r²SCAN+D3(BJ) run on InGaSe2 (space group P3m1) finished: unit-cell edge length a = 3.882 Å, unit-cell edge length c = 24.76 Å, ρ = 5.278 g/cc, nearest-neighbor distance averaged over all atoms = 2.544 Å
PBEsol run on NbTa2CN2 (space group P-6m2), lattice fixed to that of NbW2CN2 finished: nearest-neighbor distance averaged over all atoms = 2.184 Å, Ta-site bond length averaged over the 6 nearest neighbours = 2.201 Å
vdW-DF-C09 run on Mg2SnGeO6 (space group R3), uniaxial strain ε = -0.8% along [1-100] (remark: doubtful) finished: direction-averaged hole mass mh (harmonic mean) = 1.786 m₀
GW (G0W0 from PBEsol) run on tetragonal PbTiO3 (space group P4mm) finished: calculated direct band gap = 3.971 eV
revTPSS run on YGa2 (space group P6/mmm) finished: mean atomic volume = 20 Å³/atom; vs experimental value: volume 21.05 Å³/atom (diffraction)
HSE06 run on In2Al2As2SbP (space group Pm) finished: calculated direct band gap = 1.034 eV
r2SCAN run on GaAl2BN4 (space group Pm) (remark: without LO-TO splitting) finished: highest optical phonon frequency at Γ = 924 1/cm
r2SCAN run on cubic perovskite BaRuO3 finished: ρ = 7.293 g/cc, nearest-neighbor distance averaged over all atoms = 2.179 Å, unit-cell edge length a = 4.025 Å, Ba-site bond length averaged over the 12 nearest neighbours = 2.846 Å; vs experimental value: a = 4.006 Å (powder X-ray diffraction)
PBE run on ZrRu3C (space group Pm-3m) finished: Poisson's ratio (Hill) = 0.245, longitudinal wave speed cL in a polycrystal = 6.934 km s⁻¹, speed of sound (shear waves, polycrystal) = 4.027 km s⁻¹, Debye temperature ΘD from the average sound velocity = 556.4 K
PET-OMat-S (machine-learned potential) run on In3Ga2P3As2 (space group Imm2) finished: formation energy per atom = -0.3 eV per atom
PBE0@PBE run on Al2SeS, two-dimensional (2D) nanosheet finished: calculated direct band gap = 4.161 eV
LDA run on 21R-SiC (space group R3m), +1.5% biaxial (11-20) strain at constant perpendicular cell length finished: calculated band gap = 1.7 eV; vs experimental value: unstrained SiC (21R, R3m): band gap 2.86 eV (exciton energy gap, at 4.2 or 6 K)
PBE run on Sc2GaN3 (space group C2/m) finished: formation energy per atom = -1.2 eV per atom
revPBE+D3(BJ) run on In3Ga2N2As3 (space group R3m) (remark: doubtful: it includes the strain energy of another functional's geometry) finished: formation energy per atom = 0.1 eV per atom
PBE+D3(BJ) run on PtS2 (space group P-3m1) finished: C44 = 49.13 GPa
PBEsol run on ScGaP2O8 (space group P-4) finished: CBM effective mass = 0.71 m₀